Within r2SCAN meta-GGA, YSc₃AlN₅ (space group Imm2) (+2.4% equibiaxial strain in (010)) is found to have a volume per atom of 11.9 Å^3/atom.
HfTi₂NiSi₄ (space group Pm) (pressurized to 10 GPa) was studied in PET-OMat-S (machine-learned potential), where its volume per atom equals 14.1 Å^3/atom.
alpha-quartz GeO₂ was studied in PET-OMAD-S (machine-learned potential), where its volume per atom equals 13.6 Å^3/atom. In the lab, it shows a volume of 13.54 Å³/atom (298 K, diffraction).
Within DFT-LDA, AlB₃N₄ (space group P-6m2) is found to have a volume per atom of 10.4 Å^3/atom.